With HSEsol, we obtain for a 2D sheet of InGaS₂ (remark: doubtful) an electron affinity of 4.17 eV.
With SevenNet-l3i5 (machine-learned potential), we obtain for trigonal GaScBN₃ (space group P3m1) an E_f of -0.65 eV per atom.
With PBE, we obtain for tetragonal HfZrO₄ (space group P4̄m2) a c11 of 350.6 GPa, a c12 of 220.6 GPa, a c13 of 55.07 GPa, a c33 of 264.1 GPa and a G_VRH of 48.27 GPa.
Calculations on trigonal MgGeN₂ (space group P3m1) (+0.5% biaxial strain in the (0001) plane) with HSE06 yield a calculated direct band gap of 1.388 eV. Experiment gives MgGeN2 (Pna21) a band gap of 4.28 eV (film, optical transmittance).
Calculations on trigonal Sn₂GeSe₆ (space group P3̄1m) with LDA yield an E_f of -0.25 eV per atom.
Calculations on rhombohedral Cu₂PF (space group R3̄m) with LDA yield an electronic density of states near the Fermi level (within about 0.2 eV) of 0.323 states/eV per atom and a Fermi velocity averaged over the Fermi surface of 5.900 10⁵ m/s.
Calculations on monoclinic ScAlO₃ (space group Cc) with BLYP yield an E_f of -3.45 eV per atom.
Calculations on tetragonal YNbO₄ (space group P4̄m2) with PBE yield an E_f of -2.96 eV per atom.
With PBE, we obtain for a 2D sheet of WMoO₆ (remark: doubtful) an ionization potential of 8.85 eV.
With PBEsol, we obtain for a 2D sheet of WSSe (-1% biaxial strain in its plane) (remark: doubtful) an ionization potential of 5.75 eV.
With MACE-MPA-0 (machine-learned potential), we obtain for Sc3GaAs4 (space group P3m1) (remark: doubtful) a minimum optical phonon frequency ω_min at the Γ point (imaginary modes negative) of 37.06 1/cm.
Calculations on Heusler LuCu₂In (at 10 GPa) with PET-MAD-S 1.6 (machine-learned potential) yield an atomic volume of 15.7 Å³/atom. In experiments on LuCu2In (Fm-3m) at ambient pressure, the volume is 17.24 Å³/atom (diffraction).
Calculations on a 2D sheet of GeSb₂Te₄ (+3% biaxial strain in its plane) with HSE06 (remark: doubtful: the step to a band edge, which was taken from another method's bands, may not hold here) yield an electron affinity of 4.69 eV.
With PET-OMAD-S (machine-learned potential), we obtain for HfZrC2 (space group P4/mmm) (-3% uniaxial strain along [100]) (remark: without LO-TO splitting) a maximum zone-center phonon frequency (no LO-TO splitting) of 548 1/cm.
With MACE-MPA-0 (machine-learned potential), we obtain for ScIrSi3 (space group I4mm) an incompressibility of 136 GPa.
Calculations on rhombohedral BiFe₂AlO₆ (space group R3) with PBE yield a net magnetization of 0.00 μ_B/atom.
With PBEsol, we obtain for tetragonal NiCuAl₂ (space group P4/mmm) (+1% uniaxial strain along [001]) a mean transverse strain ε_trans of -0.408 %.
Calculations on tetragonal PdPtGe₂ (space group P4mm) (started as Pmm2) with PBEsol yield an E_f of -0.45 eV per atom.
With r2SCAN, we obtain for hexagonal VSSe (space group P6̄m2) (on the lattice of MoSSe) a net magnetization of 0.32 μ_B/atom.
With PET-OMat-S (machine-learned potential), we obtain for WZ AlAs (+3% shear strain between [0001] and [11-20]) an energy difference ΔE with respect to the unstrained lattice of 2.300 meV per atom and a shear component of the stress tensor of 1.054 GPa.
Calculations on monoclinic CdZnW₂O₈ (space group P2) (on the lattice of MgZnW2O8) with PBEsol yield an average nearest-neighbor distance of 1.871 Å and a mean distance between the cadmium site and the 6 closest atoms of 2.182 Å.
Calculations on atokite (Pd₃Sn) with PET-OMat-S (machine-learned potential) yield a longitudinal wave velocity of the polycrystalline aggregate of 4.473 km/s, a transverse elastic wave velocity in the polycrystal of 2.258 km/s and a Θ_D (elastic) of 296.1 K.
Calculations on a 2D sheet of MoSSe (-1% biaxial strain in its plane) with PET-OMAD-S (machine-learned potential) yield an energy difference ΔE with respect to the unstrained lattice of 2.755 meV per atom and a mean in-plane stress (σ_xx + σ_yy)/2 (negative in compression) of -1.525 N/m.
Calculations on Zr3AlN (space group Cmcm) (-1% biaxial strain in the (001) plane) with PBE yield a lattice parameter along the a axis of 3.335 Å, a b of 11.46 Å, a unit-cell parameter c of 9.076 Å, a ρ of 6.027 g/cm³, an average nearest-neighbor distance of 2.389 Å and a shortest center-to-vertex distance in the N coordination polyhedron of 2.248 Å. When Zr3AlN (Cmcm) is measured, a = 3.369, b = 11.498, c = 8.982 Å (single crystal, single-crystal X-ray diffraction, on the paper's own axes).